Compound; Space group; Case; Method; Remark; Result; lab value
B1 lead selenide; -; -; DFT-LDA; -; cell volume per atom 27.4 Å³/atom; volume 28.45 Å³/atom (120 K, diffraction)
cubic lithium bismuthide; -; -; DFT-LDA; -; cell volume per atom 17.5 Å³/atom; -
hcp cadmium; -; -; DFT (PBEsol); doubtful: the k-mesh, or the interpolation on it, may be too coarse; "D_calc 8.998 g/cm3; average nearest-neighbor distance 3.009 angstrom; lattice parameter a 3.009 angstrom; length of lattice vector c 5.291 angstrom; mean bond length between the Cd site and its 12 nearest neighbours 3.087 angstrom"; density 8.64 g/cm³ (given as specific gravity), a = 2.979, c = 5.617 Å (293 K)
cadmium telluride; -; at 4 GPa; DFT (PBE); -; CBM effective mass 0.07 mₑ; CdTe (F-43m) at ambient pressure: electron mass 0.096 m_e
CNTi2; P-6m2; -; DFT (PBEsol); -; "ab-plane ρ × λ 21.77 10⁻¹⁶ Ω m²; out-of-plane (c-axis) ρλ product 7.398 10⁻¹⁶ Ω m²"; -
AlCu2Hf; Fm-3m; on the lattice of TiCu2Al; DFT (PBEsol); -; "average nearest-neighbor distance 2.581 angstrom; mean bond length between the Hf site and its 8 nearest neighbours 2.581 angstrom"; -
wurtzite beryllium oxide; P63mc; -; DFT (PBEsol); without LO-TO splitting; highest phonon wavenumber at q = 0 (without LO–TO splitting) 872 1/cm; highest zone-centre phonon 1097 cm⁻¹ (bromellite, Raman)
copper; -; at 6 GPa; SCAN; -; "DOS within ~0.2 eV of EF 0.279 states/eV per atom; average Fermi velocity 11.52 10⁵ m/s"; -
L21 AlHfNi2; -; -; PET-OMAD-S (machine-learned potential); -; compression modulus 159 GPa; -
3C-silicon carbide; -; at 8 GPa; rev-vdW-DF2; -; cell volume per atom 10.1 Å³/atom; SiC (F-43m) at ambient pressure: volume 10.35 Å³/atom (diffraction)
LiTi2; P63/mmc; -; PET-OMat-S (machine-learned potential); -; cell volume per atom 16.3 Å³/atom; -
CsCl-type RuTi; -; -; PET-OMAD-S (machine-learned potential); -; "speed of sound (longitudinal, polycrystalline) 6.260 km s⁻¹; speed of sound (shear waves, polycrystal) 3.429 km s⁻¹; Debye temperature derived from elastic moduli 471.1 K"; -